[HSE06@PBE] Ge2SSe (space group Pmc21), sheet, 1 layer: theoretical E_gap = 1.8 eV [observed: bulk Ge2SSe (alloy, Pnma): band gap 1.28 eV (optical absorption)]